r²SCAN run on Ag3Au3Sn2 (P-6m2, no. 187) finished: formation energy = -0.01 eV per atom
GGA-PBE run on TaWMo2P4 (Pmm2, no. 25) finished: formation energy = -0.67 eV per atom
GGA-PBEsol run on ordered Ta0.5Nb0.5P (Imm2, no. 44) (remark: doubtful: it includes the strain energy of another functional's geometry) finished: formation energy = -1.06 eV per atom
GGA-PBEsol run on FeCo2Mn (P4/mmm, no. 123) (remark: doubtful) finished: formation energy = -0.03 eV per atom
SevenNet-0 (machine-learned potential) run on L10 PtFe (P4/mmm) finished: formation energy = -0.23 eV per atom; vs expt.: formation enthalpy = -45.9 kJ/mol (give or take 0.02)
PW91 run on InGaO3 (R3c, no. 161) (remark: doubtful: it includes the strain energy of another functional's geometry) finished: formation energy = -1.69 eV per atom
WC run on Pd2Cu2InSnBi2 (P3m1, no. 156), superlattice with 1/1 periodicity (remark: doubtful: it includes the strain energy of another functional's geometry) finished: formation energy = -0.19 eV per atom
DFT-LDA run on Pb3CdTe2Se2 (Cm), 1 + 1 superlattice finished: formation energy = -0.40 eV per atom
TPSS run on Sb3AlAs4 (Pmm2, no. 25) (remark: doubtful: it includes the strain energy of another functional's geometry) finished: formation energy = -0.02 eV per atom
r2SCAN+D3(BJ) run on CuI, 2D sheet finished: formation energy = -0.28 eV per atom
SCAN run on TaWCN (Pmm2, no. 25) (remark: doubtful: it includes the strain energy of another functional's geometry) finished: formation energy = -0.67 eV per atom
MACE-MPA-0 (machine-learned potential) run on tetragonal perovskite KNbO3 finished: formation energy = -2.60 eV per atom; vs expt.: KNbO3 (orthorhombic perovskite, Amm2): formation enthalpy = -1336 kJ/mol (powder, 298 K, oxide melt solution calorimetry with thermochemical cycle)
MACE-MPA-0 (machine-learned potential) run on PdAs2 (C2/c, no. 15) finished: formation energy = -0.28 eV per atom
GGA-PBEsol run on Cs2SnGeI4Br2 (Pmmm, no. 47), superlattice with 1/1 periodicity finished: formation energy = -1.10 eV per atom
GGA-PBE run on La2Y2SbBi3 (P4/mmm, no. 123), superlattice with 1/1 periodicity finished: formation energy = -1.02 eV per atom
PET-OMat-S (machine-learned potential) run on TiAlW4 (Cmmm, no. 65), superlattice with 1/1 periodicity finished: formation energy = -0.02 eV per atom
MACE-MPA-0 (machine-learned potential) run on BaSrZrSnO6 (Pmmm, no. 47), superlattice with 1/1 periodicity finished: formation energy = -2.85 eV per atom
GGA-PBE run on YNiCo (Imma, no. 74) (remark: doubtful: it includes the strain energy of another functional's geometry) finished: formation energy = -0.27 eV per atom
SCAN run on SnPbGeSi (P-4m2), 4 + 4 superlattice (remark: doubtful: it includes the strain energy of another functional's geometry) finished: formation energy = 0.24 eV per atom
DFT-LDA run on FeCo2Ni (P4/mmm, no. 123) finished: formation energy = 0.00 eV per atom
LAK run on Mn2Fe2Pt2CoNi (Pm), 1 + 1 superlattice (remark: doubtful: it includes the strain energy of another functional's geometry) finished: formation energy = -0.04 eV per atom
rSCAN run on Ga3AlP2SbAs (Cm, no. 8), superlattice with 1/1 periodicity (remark: doubtful: it includes the strain energy of another functional's geometry) finished: formation energy = -0.43 eV per atom
r²SCAN run on KTlPb2I6 (Amm2, no. 38), superlattice with 1/1 periodicity finished: formation energy = -1.10 eV per atom
DFT-LDA run on Co2NiPdGeSi3 (Pm), 2 + 2 superlattice finished: formation energy = -0.57 eV per atom